DFT results

GaAl2PAs2 (space group P3m1) by HSE06@PBE -> calculated smallest valence-to-conduction band gap at the same k-point 2.200 eV
antifluorite K$_{2}$Te by HSE06@PBE -> calculated smallest valence-to-conduction band gap at the same k-point 2.901 eV
wurtzite GaN (space group P63mc), on the lattice of AlN by GW (G0W0 from PBE) -> calculated smallest valence-to-conduction band gap at the same k-point 3.753 eV; vs measured: unstrained GaN (P63mc): band gap 3.34 eV
hexagonal NaNbS$_{2}$ (space group P6$_{3}$/mmc, hexagonal), -0.5% uniaxial strain along [0001] by optB88-vdW -> calculated smallest valence-to-conduction band gap at the same k-point 1.448 eV
cubic BeTe (space group F$\bar{4}$3m, cubic) by TASK -> calculated smallest valence-to-conduction band gap at the same k-point 4.709 eV; vs measured: smallest direct gap 4.1 eV (zinc blende, 300 K, optical reflection)
trigonal SrZn$_{2}$N$_{2}$ (space group P$\bar{3}$m1, trigonal) by LAK -> calculated smallest valence-to-conduction band gap at the same k-point 1.321 eV; vs measured: band gap 1.6 eV (powder)
InP, -2.4% uniaxial strain along [110] by HSE06@PBE -> calculated smallest valence-to-conduction band gap at the same k-point 1.266 eV; vs measured: unstrained InP (cubic (-43m), F-43m): band gap 1.35 eV
cubic CsO$_{4}$Cl by PBEsol -> calculated smallest valence-to-conduction band gap at the same k-point 5.549 eV
2H-ZnS, +1.5% biaxial strain in the (0001) plane, other dimensions held by rSCAN -> calculated smallest valence-to-conduction band gap at the same k-point 2.694 eV; vs measured: unstrained ZnS (2H, P63mc): band gap 3.91 eV (2 K, gap at Gamma)
rock-salt SrSe, +1.5% biaxial strain in the (001) plane by HSE06@PBE -> calculated smallest valence-to-conduction band gap at the same k-point 3.757 eV; vs measured: unstrained SrSe (Fm-3m): smallest direct gap 4.47 eV (single crystal, optical spectra)
cubic antiperovskite K$_{3}$AuO, at 3 GPa by PBEsol -> calculated smallest valence-to-conduction band gap at the same k-point 0.403 eV
brucite (MgH$_{2}$O$_{2}$), +0.5% uniaxial strain along [11-20] by HSE06 -> calculated smallest valence-to-conduction band gap at the same k-point 6.384 eV
rock-salt CaS (space group Fm$\bar{3}$m, cubic), +1.6% biaxial strain in the (111) plane, other dimensions held by PBE -> calculated smallest valence-to-conduction band gap at the same k-point 3.131 eV; vs measured: unstrained CaS (NaCl structure, Fm-3m): smallest direct gap 5.34 eV (2 K, at X)
cubic BAs (space group F-43m) by GLLB-SC -> calculated smallest valence-to-conduction band gap at the same k-point 3.862 eV; vs measured: smallest direct gap 4.12 eV (298 K, ellipsometry)
NaN3 (space group R-3m), at 9 GPa by PBEsol -> calculated smallest valence-to-conduction band gap at the same k-point 4.062 eV
cubic C (space group Fd$\bar{3}$m, cubic), +1.6% biaxial strain in the (001) plane, other dimensions held by PBE0@PBE -> calculated smallest valence-to-conduction band gap at the same k-point 7.238 eV; vs measured: unstrained C (diamond, Fd-3m): smallest direct gap 7.5 eV (approximate)